{"compound": "MgSiO3 post-perovskite", "space_group": "Cmcm", "system": "at 4.5 GPa", "method": "rigid-ion Morse (force field)", "V/N [Å^3/atom]": 8.5, "measured": "MgSiO3 (Pbca) at ambient pressure: volume 10.42 Å³/atom (diffraction)"}
{"compound": "Ir2CoPdSi2", "space_group": "P3m1", "system": "under biaxial strain of -3% in the (0001) plane", "method": "DFT-HSE06", "remark": "doubtful", "V/N [Å^3/atom]": 13.2}
{"compound": "NaNbWO6", "space_group": "P-42_1m", "system": "under biaxial strain of +0.5% in the (001) plane", "method": "DFT-HSE06", "V/N [Å^3/atom]": 12.5}
{"compound": "InGa3P2As2", "space_group": "R3m", "system": "at 8 GPa", "method": "DFT-PBEsol", "V/N [Å^3/atom]": 20.7}